crystal, space group, system, theory, remark, result, measured
ordered InP₀.₅As₀.₅, "Pm, #6", -, PBEsol, -, calculated electronic gap between occupied and empty levels 0.044 eV, -
PtNiGe2, Pmn21, "(100) surface, 3.6 Å film", PET-OMAD-S (machine-learned potential), -, surface energy γ 1.22 J m-2, -
HfThSi₂O₈, "I4̄m2, #119", -, MACE-MPA-0 (machine-learned potential), -, polycrystalline shear wave velocity 3.195 km s⁻¹; Debye temperature Θ_D from the average sound velocity 460.8 K, -
(110)-oriented Ti₃Pd₅ surface, "P4/mmm, #123", 4.7 Å film, r²SCAN, -, work function φ 4.38 eV, -
chalcopyrite Ga₀.₅Al₀.₅P, -, "neutral antisite Ga on the Al sublattice, 32-atom cell, from the pure elements", PBEsol, -, formation energy E_f 0.33 eV, -
In3Ga2P2As3, R3m, -, r²SCAN, -, ΔH_f -0.40 eV per atom, -
delafossite AgInO2, R-3m, "(11-20) surface, 8.2 Å film", HSEsol, -, calculated direct band gap 1.656 eV, "bulk AgInO2 (3-layer polytype, R-3m): smallest direct gap 3.0 eV (powder, diffuse reflectance)"
Na₃S₂O, "P3, #143", -, r²SCAN, -, excess enthalpy over a mechanical mixture of P6̄2m NaO and P6̄2m NaS -27.89 meV/atom, -
fcc gallium, -, -, r²SCAN, -, cell volume per atom 17.9 A^3/atom, "Ga (Cmcm): volume 18.68 Å³/atom (257 K, diffraction)"
(112̄0)-oriented hexagonal yttrium oxide surface, "P3̄m1, #164", 7.3 Å film, PBEsol, -, calculated direct band gap 2.928 eV, bulk Y2O3 (Ia-3): band gap 5.8 eV
(010)-oriented ordered In₀.₅Al₀.₅P surface, "Cm, #8", 4.0 Å film, PBE+D3(BJ), -, VBM depth below vacuum 5.83 eV, -
lanthanum monoselenide, -, "slab model of the (110) surface, about 8 Å thick, with Pb for the outermost La", optB88-vdW, -, "near-Fermi-level density of states (DOS, window half-width ≈ 0.2 eV) 0.536 states/eV per atom", -
(100)-oriented ordered Hf₀.₅Zr₀.₅O₂ surface, "Pmmn, #59", 3.6 Å film, PBE, -, mean nearest-neighbor separation 1.994 Å; film thickness (nucleus to nucleus) 1.914 Å; shortest nearest-neighbor distance 1.983 Å, -
CSi₅, "P3m1, #156", "neutral missing Si atom (site 2 of 5), 24-atom cell", SCAN, doubtful, "near-Fermi-level density of states (DOS, window half-width ≈ 0.4 eV) 0.221 states/eV per atom", -
Li2S, Immm, "neutral Li-on-S antisite, under +3.6% of biaxial strain in the (110) plane, 24-atom cell", PBE, -, net spin magnetization integrated over the cell 1 μB; maximum spin magnetic moment on a single atom 0.064 μB, -
ordered W₀.₅Mo₀.₅Si₂, -, "slab model of the (100) surface, about 8 Å thick ({001} on the underlying tetragonal axes), with As for the outermost Si", LDA, -, work function φ 5.03 eV, -
Au₃CuIn₂, -, "slab model of the (110) surface, about 8 Å thick, with Al for the outermost In", LDA, doubtful, "near-Fermi-level density of states (DOS, window half-width ≈ 0.2 eV) 0.333 states/eV per atom", -
ordered In₀.₅Ga₀.₂₅Al₀.₂₅Sb₀.₆₂₅As₀.₃₇₅, "Pm, #6", -, PET-OMAD-S (machine-learned potential), -, ΔH_f -0.13 eV per atom, -
ordered Hf₀.₅Zr₀.₅N, "P6̄m2, #187", -, vdW-DF-C09, doubtful: it includes the strain energy of another functional's geometry, ΔH_f -2.20 eV per atom, -
MgZn3O4, Pm, -, mBJ, -, orientationally averaged effective hole mass (harmonic average) 1.243 m₀, -
CoNiSi₂, "Pmm2, #25", -, PBEsol, -, cell volume per atom 11.1 A^3/atom, -
TlSbPF, "R3m, #160", "As dopant on a Sb site, 1 in 7", PBE, -, a-axis lattice constant 3.792 Å; unit cell dimension c 24.71 Å; average nearest-neighbor distance at the 3-coordinate dopant site 2.427 Å; relative variation of the volume per atom -0.724 %, -
(001)-oriented rock-salt rubidium chloride surface, "Fm3̄m, #225", 16.4 Å film, MS2, -, electron affinity (EA) 0.81 eV, "RbCl (Fm-3m): electron affinity 0.5 eV (film, photoelectric yield with synchrotron radiation)"
(112̄0)-oriented ordered AlAs₀.₅Sb₀.₅ surface, "R3m, #160", 12.7 Å film, PBEsol, -, electron affinity (EA) 4.29 eV, -